Crystal & Symmetry & System & Functional & Volume [Å³ per atom] & experiment \\
\hline
AlScN$_2$ & P4/mmm, no. 123 & - & PBE & 10.2 & - \\
Sb$_2$AlP$_3$ & I-4m2, no. 119 & - & PBE+D3(BJ) & 25.1 & - \\
antifluorite Li2S & Fm-3m & -1.5% biaxial strain in the (110) plane & PET-MAD-S 1.6 (machine-learned potential) & 15.0 & unstrained Li2S (Fm-3m): volume = 15.62 Å³/atom (diffraction) \\
ZnMgSe$_2$ & P6$_3$mc, no. 186 & - & PBE & 25.9 & - \\
L12 Ni$_3$Ge & - & - & PET-OMAD-S (machine-learned potential) & 10.9 & - \\
NaCl-type YSb & - & - & PBE & 29.7 & volume = 29.28 Å³/atom (diffraction) \\
rock-salt ZrC & Fm-3m & - & PBEsol+SOC & 12.7 & volume = 12.98 Å³/atom (298 K, diffraction) \\
CdTe & - & +3% equibiaxial strain in (001) & SCAN & 35.0 & unstrained CdTe (F-43m): volume = 34.01 Å³/atom (diffraction) \\
fluorite-type LaH$_2$ & Fm-3m, no. 225 & +1% equibiaxial strain in (001) & r2SCAN & 15.3 & unstrained LaH2 (Fm-3m): volume = 15.09 Å³/atom (diffraction) \\
NbAs & I4$_1$md, no. 109 & - & PBE & 17.7 & volume = 17.39 Å³/atom (diffraction) \\
CuAu-ordered AlGaAs$_2$ & - & - & PET-OMAD-S (machine-learned potential) & 22.8 & - \\
AlGaN$_2$ & P4/mmm, no. 123 & -2.4% equibiaxial strain in (001) & PBEsol+D3 & 8.6 & - \\
rock-salt TaC & Fm-3m & - & PBE & 11.2 & volume = 11.04 Å³/atom (diffraction) \\
Al2PSb & P-4m2 & - & revTPSS & 24.7 & - \\
ZnTe & - & - & PBE & 29.3 & volume = 28.08 Å³/atom (diffraction) \\
8H-SiC & P63mc & started as P63mc (form 1) & PET-OMat-S (machine-learned potential) & 10.5 & volume = 10.34 Å³/atom (8-layer polytype, diffraction) \\
beta1-NiZn & P4/mmm & - & AM05 & 11.5 & volume = 12.19 Å³/atom (diffraction) \\
MoP & P-6m2 & -0.8% uniaxial strain along [0001] & PBEsol & 14.1 & unstrained MoP (P-6m2): volume = 14.35 Å³/atom (diffraction) \\
Ge$_3$Si & P-4m2, no. 115 & - & GFN1-xTB (tight binding) & 23.7 & - \\
diamond cubic Sn & - & - & GFN1-xTB (tight binding) & 34.4 & volume = 34.19 Å³/atom (diffraction) \\
vacancy-ordered double perovskite SnCs$_2$Cl$_6$ & Fm-3m, no. 225 & at a pressure of 3 GPa & PBEsol & 26.3 & SnCs2Cl6 (Fm-3m) at ambient pressure: volume = 30.77 Å³/atom (diffraction) \\
PtZrGe & F-43m, no. 216 & +2% equibiaxial strain in (111) & MACE-MPA-0 (machine-learned potential) & 20.3 & unstrained PtZrGe (Pnma): volume = 16.91 Å³/atom (295 K, diffraction) \\
La3ScN & Pm-3m & - & r2SCAN & 27.8 & - \\
GaScN$_2$ & P3m1, no. 156 & -2% equibiaxial strain in (0001) & PBEsol & 12.5 & - \\
K & Im-3m & at 2 GPa & PBEsol & 52.2 & K (Im-3m) at ambient pressure: volume = 72.23 Å³/atom (78 K, diffraction) \\
V & Im-3m, no. 229 & +1.5% equibiaxial strain in (110) & optB88-vdW & 13.4 & unstrained V (Im-3m): volume = 13.78 Å³/atom (diffraction) \\
L12 PbPt$_3$ & Pm-3m, no. 221 & - & PBEsol & 16.7 & volume = 16.71 Å³/atom (diffraction) \\
W & - & - & PBEsol & 15.7 & volume = 15.85 Å³/atom (298 K, diffraction) \\
GaAl3N4 & P3m1 & - & LDA & 10.5 & - \\
Al$_4$Pt & I4/mmm, no. 139 & - & PBE & 15.8 & - \\
WGeTi & I4mm, no. 107 & - & PBEsol & 15.2 & - \\
ullmannite NiSbS & - & - & LDA & 16.3 & volume = 16.95 Å³/atom (diffraction) \\